{"compound": "SbNiO3", "space_group": "R3c", "method": "GGA-PBEsol", "remark": "not the ground state", "average volume per atom [Å^3/atom]": 11.5}
{"compound": "zinc(II) oxide", "system": "+1.2% uniaxial strain along [0001]", "method": "LDA", "average volume per atom [Å^3/atom]": 11.4, "observed": "unstrained ZnO (P63mc): volume = 11.90 Å³/atom (293 K, diffraction)"}
{"compound": "AlBN2", "space_group": "P-4m2", "system": "+2% biaxial strain in the (110) plane", "method": "GGA-PBE", "average volume per atom [Å^3/atom]": 8.4}
{"compound": "ordered CdS0.5Se0.5", "space_group": "R3m", "method": "r²SCAN", "average volume per atom [Å^3/atom]": 27.0}
{"compound": "thortveitite-type Mg2As2O7", "space_group": "C2/m", "system": "+1.5% biaxial strain in the (010) plane", "method": "GGA-PBE", "average volume per atom [Å^3/atom]": 12.5, "observed": "unstrained Mg2As2O7 (C2/m): volume = 11.77 Å³/atom (diffraction)"}
{"compound": "Cd2Bi", "space_group": "Fd-3m", "method": "GGA-PBE", "average volume per atom [Å^3/atom]": 26.1}
{"compound": "PdCuAgCo", "space_group": "P3m1", "system": "+1.6% biaxial strain in the (0001) plane", "method": "EAM (force field)", "average volume per atom [Å^3/atom]": 15.9}
{"compound": "MoAsI", "space_group": "P-6m2", "method": "LDA", "average volume per atom [Å^3/atom]": 20.5}
{"compound": "niobium arsenide", "space_group": "I41md", "method": "r²SCAN", "average volume per atom [Å^3/atom]": 17.6, "observed": "volume = 17.39 Å³/atom (diffraction)"}
{"compound": "CuPt-ordered Ga0.5Al0.5As", "system": "-1.5% uniaxial strain along [0001]", "method": "GFN1-xTB (tight binding)", "average volume per atom [Å^3/atom]": 22.7}
{"compound": "TaK2SbO6", "space_group": "P4/mmm", "method": "MACE-MPA-0 (machine-learned potential)", "average volume per atom [Å^3/atom]": 13.1}
{"compound": "BiPt2SrP", "space_group": "I4mm", "method": "r²SCAN", "average volume per atom [Å^3/atom]": 22.2}
{"compound": "NbSiC2", "space_group": "P63mc", "method": "SevenNet-0 (machine-learned potential)", "remark": "doubtful: it relaxed to a cell whose proportions differ from the given one's by over 8%", "average volume per atom [Å^3/atom]": 12.1}
{"compound": "Cu2CaSi2", "space_group": "I4/mmm", "method": "GGA-PBEsol", "average volume per atom [Å^3/atom]": 15.8, "observed": "volume = 16.32 Å³/atom (diffraction)"}
{"compound": "Ge2SiN4", "space_group": "P21/m", "method": "PET-OMAD-S+D3(BJ) (machine-learned potential)", "average volume per atom [Å^3/atom]": 11.6}
{"compound": "t-hafnium dioxide", "system": "+1% uniaxial strain along [001]", "method": "PET-OMAD-S (machine-learned potential)", "average volume per atom [Å^3/atom]": 11.0, "observed": "unstrained HfO2 (P21/c): volume = 11.53 Å³/atom (diffraction)"}
{"compound": "4H-ZnS", "space_group": "P63mc", "system": "+0.75% biaxial strain in the (0001) plane", "method": "Stillinger-Weber (force field)", "average volume per atom [Å^3/atom]": 19.9, "observed": "unstrained ZnS (4-layer polytype, P63mc): volume = 19.81 Å³/atom (diffraction)"}
{"compound": "ordered Ta0.5Nb0.5C", "space_group": "P-6m2", "method": "RPBE", "average volume per atom [Å^3/atom]": 11.8}
{"compound": "AuRb2SbI6", "space_group": "P4/mmm", "method": "GGA-PBEsol", "average volume per atom [Å^3/atom]": 41.0}
{"compound": "zinc-blende lead sulphide", "method": "PET-OMat-S (machine-learned potential)", "average volume per atom [Å^3/atom]": 36.4, "observed": "PbS (Fm-3m): volume = 25.91 Å³/atom (150 K, diffraction)"}
{"compound": "Hf3SnO8", "space_group": "P2/m", "system": "at 3 GPa", "method": "WC", "average volume per atom [Å^3/atom]": 12.3}
{"compound": "ordered CoGe0.25Si0.75", "space_group": "P21", "system": "+1% uniaxial strain along [001]", "method": "GFN1-xTB (tight binding)", "average volume per atom [Å^3/atom]": 11.6}
{"compound": "V2Ti3N5", "space_group": "R-3m", "system": "+2% uniaxial strain along [0001]", "method": "GFN1-xTB (tight binding)", "average volume per atom [Å^3/atom]": 8.5}
{"compound": "WNbAl10", "space_group": "P312", "method": "PET-OMat-S (machine-learned potential)", "average volume per atom [Å^3/atom]": 15.8}